{"formula": "RuCoNi2", "sg": "P-6m2", "xc": "GGA-PBE", "magnetic moment per atom [Bohr magnetons per atom]": 0.67}
{"formula": "CaSO4", "sg": "F-43m, #216", "case": "-2% uniaxial strain parallel to [111]", "xc": "GGA-PBE", "lattice parameter a [Å]": 8.514, "calculated density [g/cm3]": 1.466, "mean NN distance [Å]": 1.601, "shortest center-to-vertex distance in the O coordination polyhedron [Å]": 1.482, "first-shell O bond distance (max.) [Å]": 1.483, "average transverse strain [%]": 0.788, "lab value": "unstrained CaSO4 (anhydrite, Cmcm): density 2.963 g/cm³ (299 K)"}
{"formula": "SrZnAl2As", "sg": "P3m1, #156", "xc": "GGA-PBEsol", "formation enthalpy [eV/atom]": -0.29}
{"formula": "W3NbS7Se", "sg": "P3m1, #156", "case": "under biaxial strain of +2% in the (0001) plane", "xc": "GFN1-xTB (tight binding)", "D(E) averaged from about 0.4 eV below to about 0.4 eV above E_F [states/eV per atom]": 0.248, "strain energy [meV/atom]": 8.879, "mean in-plane stress (negative in compression) [GPa]": 3.920}
{"formula": "AgAsO2", "sg": "P4mm, #99", "xc": "PBE+D3(BJ)", "remark": "doubtful", "D(E) averaged from about 0.2 eV below to about 0.2 eV above E_F [states/eV per atom]": 0.110}
{"formula": "LaYO3", "sg": "P3m1", "case": "+4.5% biaxial strain in the (10-10) plane", "xc": "r²SCAN", "remark": "doubtful", "hole effective mass (harmonic mean over directions) [mₑ]": 1.959}
{"formula": "SrRuO3", "sg": "Pm-3m, #221", "case": "at 10 GPa", "xc": "r²SCAN", "D(E) averaged from about 0.2 eV below to about 0.2 eV above E_F [states/eV per atom]": 0.220, "DOS spin polarization near E_F [%]": -65.23, "maximum local spin moment [Bohr magnetons]": 1.420, "lab value": "SrRuO3 (Pnma): ordered moment 1.4 μB (for Ru, at a low temperature, by neutron diffraction, on a powder)"}
{"formula": "Cu2ZrP2", "sg": "P-3m1", "case": "+2.4% uniaxial strain along [0001], other dimensions held", "xc": "LDA", "D(E) averaged from about 0.2 eV below to about 0.2 eV above E_F [states/eV per atom]": 0.150, "strain energy [meV/atom]": 6.567, "stress along the uniaxial loading direction (positive for tension) [GPa]": 5.782}
{"formula": "TiB", "sg": "Pnma", "case": "+3% biaxial strain in the (100) plane", "xc": "CHGNet 0.3.0 (machine-learned potential)", "volume [Å3/atom]": 10.9, "lab value": "unstrained TiB (Pnma): volume 10.67 Å³/atom (diffraction)"}
{"formula": "YSc2InN4", "sg": "I4/mmm", "xc": "PET-OMAD-S (machine-learned potential)", "remark": "without LO-TO splitting", "highest optical phonon frequency at Γ [1/cm]": 546}
{"formula": "SiGe", "sg": "P3m1", "xc": "GGA-PBEsol", "formation enthalpy [eV/atom]": 0.03}
{"formula": "LiBiZrTiO6", "sg": "Cm, #8", "xc": "MACE-MPA-0 (machine-learned potential)", "volume [Å3/atom]": 15.4}
{"formula": "Zr3V2MnB6", "sg": "Immm, #71", "xc": "GGA-PBE", "magnetic moment per atom [Bohr magnetons per atom]": 0.00}
{"formula": "L12 PtFe3", "sg": "Pm-3m, #221", "xc": "GGA-PBE", "D(E) averaged from about 0.2 eV below to about 0.2 eV above E_F [states/eV per atom]": 1.110, "DOS spin polarization near E_F [%]": -63.70, "maximum local spin moment [Bohr magnetons]": 2.727, "lab value": "ordered moment 2.7 μB (Cu3Au type, for Fe, 4.2 K, atomically ordered)"}
{"formula": "NbO2", "sg": "P42/mnm, #136", "case": "with the lattice vectors of VO2", "xc": "RPBE", "calculated band gap E_g [eV]": 0.00, "lab value": "unstrained NbO2 (I41/a): band gap 0.88 eV"}
{"formula": "MoMn", "sg": "Cmmm, #65", "case": "-0.5% uniaxial strain parallel to [100]", "xc": "GGA-PBEsol", "first-shell Mn bond distance (max.) [Å]": 3.055, "average transverse strain [%]": 0.184}